Computed values

Y3Zr in Pm-3m by MACE-MPA-0 (machine-learned potential) → atomic volume 29.6 Å^3/atom
NiAuAgIn in I$\bar{4}$m2, tetragonal by r2SCAN-L → atomic volume 16.7 Å^3/atom
NiPtAl2 in P4/mmm by PET-OMat-S (machine-learned potential) → atomic volume 13.5 Å^3/atom
CoSnSi in P2$_{1}$/m, monoclinic by AM05 → atomic volume 15.4 Å^3/atom
CsNaHgF$_{6}$ in P3m1, trigonal by GGA-PBEsol (remark: doubtful: two programs disagree under PBEsol) → atomic volume 19.1 Å^3/atom
CoIrNi$_{2}$Cu$_{8}$ in I4/mmm, tetragonal by r²SCAN → atomic volume 11.5 Å^3/atom
Ga$_{4}$N$_{3}$As in P3m1, trigonal, -3% uniaxial strain along [1-100] by r²SCAN → atomic volume 13.6 Å^3/atom
CSi$_{7}$ in Pmm2, orthorhombic by GFN1-xTB (tight binding) → atomic volume 18.8 Å^3/atom
Al5N2PSbAs in Cm by HSE → atomic volume 16.5 Å^3/atom
Cd$_{5}$STe$_{2}$Se$_{2}$ in P1, triclinic by GGA-PBEsol → atomic volume 29.6 Å^3/atom
Ag$_{2}$FeBr$_{4}$ in Cmmm, orthorhombic by r²SCAN → atomic volume 26.5 Å^3/atom
Mg2Cu2AsP in Imma by GGA-PBEsol → atomic volume 15.5 Å^3/atom
Pd$_{9}$AlIn$_{2}$ in Immm, orthorhombic, +1.6% biaxial strain in the (001) plane by HSEsol → atomic volume 15.2 Å^3/atom
Cd$_{5}$HgS$_{4}$Se$_{2}$ in C2, monoclinic by rVV10 → atomic volume 24.2 Å^3/atom
FrCdICl2 in P4/mmm by PET-MAD-S 1.6 (machine-learned potential) → atomic volume 33.9 Å^3/atom
Pb$_{2}$Zn$_{2}$STe$_{2}$Se in Pm, monoclinic by PET-OMAD-S (machine-learned potential) → atomic volume 27.8 Å^3/atom
Ti$_{2}$ZnGa in I4/mmm, tetragonal by r²SCAN → atomic volume 15.3 Å^3/atom
fcc iridium, +0.8% biaxial strain in the (111) plane by GFN1-xTB (tight binding) → atomic volume 15.4 Å^3/atom; vs measured: unstrained Ir (Fm-3m): volume = 14.15 Å³/atom (diffraction)
LaYO$_{2}$ in R$\bar{3}$m, rhombohedral, at 1.5 GPa by r²SCAN → atomic volume 20.6 Å^3/atom
ZnCdHgAsI$_{3}$ in Pm, monoclinic by BEEF-vdW → atomic volume 39.5 Å^3/atom
Ca$_{2}$Rh$_{6}$GaSnGe$_{2}$ in P$\bar{6}$m2, hexagonal by rev-vdW-DF2 → atomic volume 17.9 Å^3/atom
ordered Hf$_{0.5}$Zr$_{1.5}$Pd in P4mm, tetragonal, at 2 GPa by r²SCAN → atomic volume 19.5 Å^3/atom
BeHgZnS$_{3}$ in Imm2, orthorhombic, +0.75% biaxial strain in the (100) plane by r2SCAN+D4 → atomic volume 19.5 Å^3/atom
Al$_{5}$B$_{2}$P$_{2}$Sb$_{5}$ in R3m, rhombohedral by HSE → atomic volume 23.7 Å^3/atom
LiCuGa$_{2}$Se$_{2}$S$_{2}$ in C2, monoclinic by r²SCAN → atomic volume 20.7 Å^3/atom
NbRu2Cu in Fm-3m by PET-MAD-S 1.6 (machine-learned potential) → atomic volume 14.1 Å^3/atom
InBiO$_{4}$ in Cmmm, orthorhombic, +1.5% biaxial strain in the (001) plane by r²SCAN → atomic volume 13.6 Å^3/atom
D019 Ti$_{3}$Ga by GGA-PBEsol → atomic volume 15.7 Å^3/atom; vs measured: volume = 16.54 Å³/atom (diffraction)
AlB4N5 in I-4m2, -2% uniaxial strain along [110] by r²SCAN → atomic volume 6.6 Å^3/atom
Zn2Sn2AsBi3 in C2 by r2SCAN+D3(BJ)+SOC → atomic volume 31.7 Å^3/atom
TiGeSi in Imm2, orthorhombic by MACE-MPA-0 (machine-learned potential) (remark: doubtful: it relaxed to a cell whose proportions differ from the given one's by over 8%) → atomic volume 15.3 Å^3/atom
GeSi5C2 in Pmm2, +1.2% uniaxial strain along [100] by GFN1-xTB (tight binding) → atomic volume 16.2 Å^3/atom